First-principles data

Measurements on SiP (Cmc21) find a band gap of 1.71 eV. Calculations on SiP (space group R-3m) with HSE06+D3(BJ) yield a computed band gap of 0.57 eV. Experiment gives SSeSn (alloy, P-3m1) a band gap of 1.59 eV (nanostructure, diffuse reflectance). Calculations on SSeSn (space group #186) with DD-RSH-CAM yield a computed band gap of 1.66 eV. With r2SCAN+SOC, we obtain for CdO₆PtSn₂ (space group #65) (uniaxial strain ∥ [001]: +0.75%) a computed band gap of 0.00 eV. Calculations on ordered SnS₁.₅Te₀.₅ (space group #31) with HSE06+D3(BJ) yield a computed band gap of 0.30 eV.